Calculated properties

PET-OMAD-S (machine-learned potential) predicts that TaNbCN (space group P4/mmm) (remark: without LO-TO splitting) has a highest-frequency Γ mode without LO–TO splitting of 572 1/cm. PBE+D3(BJ) predicts that ScNbN2I2 (space group P-6m2) (-0.5% uniaxial strain along [0001]) has a mean atomic volume of 19.3 Å³/atom. PBEsol gives ordered Cd$_{0.2}$Mg$_{0.8}$O (space group I$\bar{4}$m2) ((001) plane strained biaxially by -0.8%) a (001) out-of-plane strain of 1.242 %. vdW-DF-cx gives VMoCl6 (space group P-31m) a formation energy from the elements of -1.27 eV/atom. PBEsol predicts that Mg$_5$ZnSe$_6$ (space group Cmmm) has a harmonic average of the effective mass of holes over crystal directions of 0.475 m_e. As measured, InSb (F-43m) has a volume of 33.98 Å³/atom (diffraction). PBE+D3(BJ) gives InSb (space group P4/nmm) a mean atomic volume of 27.6 Å³/atom. Experimentally, unstrained GeS (Pnma) has a volume of 20.48 Å³/atom (diffraction). rev-vdW-DF2 gives alpha-GeS ((100) plane strained biaxially by +1.2%) a mean atomic volume of 21.2 Å³/atom. AM05 gives HfNbO₄ (space group R-3m) a density of states within about 0.2 eV of the Fermi energy of 0.996 states/eV per atom. GW (G0W0 from PBE) gives MgPbO$_3$ (space group R3c) a theoretical bandgap energy of 1.54 eV. PBE+D3(BJ) predicts that SnPbCd$_2$Zn$_4$Te$_8$ (space group Pm) ((010) plane strained biaxially by -1.2%) has a theoretical minimum direct energy gap of 1.319 eV. PBE gives ScSi2NbO8 (space group I-4m2) a formation energy from the elements of -2.83 eV/atom. PBEsol gives Ti2Ta2Co5Ni (space group P4mm) (+2% uniaxial strain along [001], other dimensions held) a mean NN distance of 2.537 Å, a shortest bond length from Ni to its first coordination sphere of 2.468 Å and a distance from Ni to its farthest first-shell neighbor of 2.582 Å. Measurements on unstrained NaF (Fm-3m) find a highest zone-centre phonon of 250.5 cm⁻¹. PBE predicts that rock salt NaF ((111) plane strained biaxially by +2%) (remark: without LO-TO splitting) has a highest-frequency Γ mode without LO–TO splitting of 215 1/cm. r2SCAN gives NiAs-type NiTe (space group P63/mmc) (-0.5% biaxial strain in the (0001) plane) a density of states within about 0.2 eV of the Fermi energy of 0.600 states/eV per atom, an average Fermi velocity of 4.880 10⁵ m/s, an energy relative to the unstrained structure of 0.551 meV per atom and a mean biaxial stress (tension positive) of -0.967 GPa. PBE+D3(BJ) gives ordered Sb$_2$Se$_{0.5}$Te$_{2.5}$ (space group C2/m) (remark: without LO-TO splitting) a highest-frequency Γ mode without LO–TO splitting of 174 1/cm. Experimentally, TlSe (I4/mcm) has a Debye temperature of 180 K (tetragonal). PET-OMat-S (machine-learned potential) predicts that tetragonal TlSe (space group I4/mcm) has a stiffness matrix element C44 of 4.89 GPa, a polycrystalline Poisson's ratio ν (Hill average) of 0.330, a polycrystalline longitudinal sound velocity of 1.978 km s⁻¹, a transverse elastic wave velocity in the polycrystal of 0.996 km s⁻¹ and an elastic Debye temperature θ$_D$ of 106.5 K. HSEsol predicts that LuScMn4O8 (space group C2/m) (remark: not the ground state) has a theoretical bandgap energy of 0.00 eV. PET-OMat-S (machine-learned potential) gives ScTiN$_2$ (space group P4mm) a mean atomic volume of 10.5 Å³/atom. MACE-MPA-0 (machine-learned potential) gives Ag2YTe2F (space group Cmmm) a mean atomic volume of 27.6 Å³/atom. PET-OMat-S (machine-learned potential) predicts that Ag$_3$PbP$_7$ (space group P2$_1$/m) has a lowest optical-branch frequency at the BZ center (negative for an imaginary mode) of 35.33 1/cm. Experimentally, unstrained WO3 (P21/c) has a volume of 13.22 Å³/atom (diffraction). AM05 gives cubic WO$_3$ ((001) plane strained biaxially by -0.5%) a mean atomic volume of 13.7 Å³/atom. r2SCAN predicts that PtSTe (space group Cm) (+3% uniaxial strain along [010]) has a density of states within about 0.4 eV of the Fermi energy of 0.263 states/eV per atom. MS2 predicts that ordered PtPdSi$_{1.5}$Ge$_{0.5}$ (space group Pm) has a density of states within about 0.2 eV of the Fermi energy of 0.273 states/eV per atom. revPBE gives GaAl$_5$P$_6$ (space group Cm) (remark: doubtful: it includes the strain energy of another functional's geometry) a formation energy from the elements of -0.59 eV/atom. PET-OMat-S+D3(BJ) (machine-learned potential) predicts that ordered Zn$_{0.5}$Hg$_{0.5}$I$_2$ (space group P$\bar{4}$m2) ((001) plane strained biaxially by -1.2%) has a mean atomic volume of 37.5 Å³/atom. PBE predicts that CoPt$_3$Ge$_4$ (space group Pm) has a density of states within about 0.2 eV of the Fermi energy of 0.366 states/eV per atom. LDA gives ordered W$_{0.25}$Mo$_{0.75}$S$_2$ (space group Imm2) (remark: doubtful: it includes the strain energy of another functional's geometry) a formation energy from the elements of -1.25 eV/atom. PBE gives Na$_3$CoO$_3$ (space group I$\bar{4}$3m) a total magnetic moment per atom of 0.57 μB per atom. HSEsol predicts that Ge$_2$V$_2$Te$_5$ (space group P$\bar{3}$m1) (ordering with P$\bar{3}$m1 symmetry, 43% of pairs unlike) has a theoretical bandgap energy of 0.00 eV. PBE predicts that Sr$_2$ScSbO$_6$ (space group I4/m) (with the lattice vectors of Sr$_2$GaSbO$_6$) has a theoretical bandgap energy of 3.86 eV. PET-OMAD-S (machine-learned potential) gives ordered In$_{0.25}$Ga$_{0.25}$Al$_{0.5}$Sb (space group Pmm2) (external pressure of 3 GPa) (remark: without LO-TO splitting) a highest-frequency Γ mode without LO–TO splitting of 331 1/cm. optB88-vdW predicts that RhNi$_3$Al$_4$ (space group P4/mmm) has a mean atomic volume of 12.7 Å³/atom.